Task: estimate the r2SCAN+U ΔSCF, scaled to measurement result for Sr3Al2O6 (R-3).
Answer: estimated E$_{abs}$ (Ce³⁺, lowest 4f→5d) 3.10 eV

Task: estimate the r2SCAN+U ΔSCF, scaled to measurement result for F$_2$Gd$_2$OSe (P6$_3$/m, hexagonal).
Answer: estimated E$_{abs}$ (Ce³⁺, lowest 4f→5d) 2.47 eV

Task: estimate the PBEsol ΔSCF, scaled to measurement result for Lu$_2$O$_4$Sr (Pnma, orthorhombic).
Answer: estimated E$_{abs}$ (Ce³⁺, lowest 4f→5d) 2.67 eV

Task: estimate the r2SCAN+U ΔSCF, scaled to measurement result for I$_4$NaY (P2/c, monoclinic).
Answer: estimated E$_{abs}$ (Ce³⁺, lowest 4f→5d) 3.18 eV

Task: estimate the r2SCAN+U ΔSCF, scaled to measurement result for LaP$_2$S$_6$Tl (P2$_1$/c, monoclinic).
Answer: estimated E$_{abs}$ (Ce³⁺, lowest 4f→5d) 3.38 eV

Q: What does r2SCAN+U ΔSCF, scaled to measurement give for Al$_2$CaO$_4$ (P2$_1$/m, monoclinic)?
A: The estimated E$_{abs}$ (Ce³⁺, lowest 4f→5d) is 3.23 eV.

Q: What does r2SCAN+U ΔSCF, scaled to measurement give for Li$_2$O$_4$SiSr (P3$_1$21, trigonal)?
A: The estimated E$_{abs}$ (Ce³⁺, lowest 4f→5d) is 3.33 eV.

Task: estimate the PBEsol ΔSCF, scaled to measurement result for Ca$_2$Cl$_2$Se (P$\bar{3}$m1, trigonal).
Answer: estimated E$_{abs}$ (Ce³⁺, lowest 4f→5d) 3.37 eV

Task: estimate the r2SCAN+U ΔSCF, scaled to measurement result for LaPO4 (P21/c).
Answer: estimated E$_{abs}$ (Ce³⁺, lowest 4f→5d) 4.51 eV

Task: estimate the r2SCAN+U ΔSCF, scaled to measurement result for Lu$_2$O$_5$Zr (C2/c, monoclinic).
Answer: estimated E$_{abs}$ (Ce³⁺, lowest 4f→5d) 3.11 eV

Task: estimate the PBEsol ΔSCF, scaled to measurement result for Na3GdI6 (P21/c).
Answer: estimated E$_{abs}$ (Ce³⁺, lowest 4f→5d) 3.31 eV

Q: What does PBEsol ΔSCF, scaled to measurement give for CF$_2$GdKO$_3$ (Fddd, orthorhombic)?
A: The estimated E$_{abs}$ (Ce³⁺, lowest 4f→5d) is 3.83 eV.

Task: estimate the r2SCAN+U ΔSCF, scaled to measurement result for orthorhombic Ba$_2$O$_4$Si (site: Ba1).
Answer: estimated E$_{abs}$ (Ce³⁺, lowest 4f→5d) 3.87 eV

Task: estimate the r2SCAN+U ΔSCF, scaled to measurement result for Gd$_2$O$_7$Si$_2$ (P$\bar{1}$, triclinic).
Answer: estimated E$_{abs}$ (Ce³⁺, lowest 4f→5d) 3.64 eV

Task: estimate the r2SCAN+U ΔSCF, scaled to measurement result for BeCaO$_5$Y$_2$ (Pna2$_1$, orthorhombic).
Answer: estimated E$_{abs}$ (Ce³⁺, lowest 4f→5d) 2.88 eV

Q: What does PBEsol ΔSCF, scaled to measurement give for Cs$_3$I$_6$La (P4$_2$/m, tetragonal)?
A: The estimated E$_{abs}$ (Ce³⁺, lowest 4f→5d) is 3.34 eV.

Q: What does PBEsol ΔSCF, scaled to measurement give for BaSrSiS4 (P21/c)?
A: The estimated E$_{abs}$ (Ce³⁺, lowest 4f→5d) is 3.38 eV.

Q: What does r2SCAN+U ΔSCF, scaled to measurement give for tetragonal BaO$_2$?
A: The estimated E$_{abs}$ (Ce³⁺, lowest 4f→5d) is 3.02 eV.

Q: What does r2SCAN+U ΔSCF, scaled to measurement give for Br$_3$GdI$_3$Na$_3$ (Cm, monoclinic)?
A: The estimated E$_{abs}$ (Ce³⁺, lowest 4f→5d) is 3.24 eV.

Task: estimate the r2SCAN+U ΔSCF, scaled to measurement result for aluminate sodalite Al$_6$O$_{16}$Sr$_4$W (I$\bar{4}$3m, cubic) (remark: in a strongly distorted host).
Answer: estimated E$_{abs}$ (Ce³⁺, lowest 4f→5d) 3.73 eV

Q: What does PBEsol ΔSCF, scaled to measurement give for La2SiO5 (P21/c)?
A: The estimated E$_{abs}$ (Ce³⁺, lowest 4f→5d) is 3.52 eV.

Q: What does PBEsol ΔSCF, scaled to measurement give for KGd(CO3)2 (C2/c)?
A: The estimated E$_{abs}$ (Ce³⁺, lowest 4f→5d) is 3.41 eV.

Task: estimate the r2SCAN+U ΔSCF, scaled to measurement result for calcium-ferrite-type CaGa$_2$O$_4$.
Answer: estimated E$_{abs}$ (Ce³⁺, lowest 4f→5d) 2.95 eV

Q: What does r2SCAN+U ΔSCF, scaled to measurement give for H$_2$Sr$_2$Te (I4/mmm, tetragonal)?
A: The estimated E$_{abs}$ (Ce³⁺, lowest 4f→5d) is 2.17 eV.

Task: estimate the r2SCAN+U ΔSCF, scaled to measurement result for double perovskite La$_2$MgO$_6$Sn.
Answer: estimated E$_{abs}$ (Ce³⁺, lowest 4f→5d) 4.13 eV

Task: estimate the r2SCAN+U ΔSCF, scaled to measurement result for FLiN$_8$Si$_4$Sr$_4$ (P4nc, tetragonal).
Answer: estimated E$_{abs}$ (Ce³⁺, lowest 4f→5d) 2.76 eV

Task: estimate the r2SCAN+U ΔSCF, scaled to measurement result for alpha-O$_7$Si$_2$Y$_2$.
Answer: estimated E$_{abs}$ (Ce³⁺, lowest 4f→5d) 3.67 eV

Task: estimate the r2SCAN+U ΔSCF, scaled to measurement result for NaGdCl4 (P-1).
Answer: estimated E$_{abs}$ (Ce³⁺, lowest 4f→5d) 3.70 eV

Q: What does r2SCAN+U ΔSCF, scaled to measurement give for CdGdRbSe$_3$ (Cmcm, orthorhombic)?
A: The estimated E$_{abs}$ (Ce³⁺, lowest 4f→5d) is 2.72 eV.

Q: What does r2SCAN+U ΔSCF, scaled to measurement give for GeO$_5$Sr$_3$ (I4cm, tetragonal)?
A: The estimated E$_{abs}$ (Ce³⁺, lowest 4f→5d) is 2.77 eV.

Task: estimate the r2SCAN+U ΔSCF, scaled to measurement result for monoclinic Rb₂KYF₆.
Answer: estimated E$_{abs}$ (Ce³⁺, lowest 4f→5d) 3.94 eV

Task: estimate the r2SCAN+U ΔSCF, scaled to measurement result for Ba$_5$Ga$_4$Se$_{10}$ (Fmm2, orthorhombic).
Answer: estimated E$_{abs}$ (Ce³⁺, lowest 4f→5d) 2.60 eV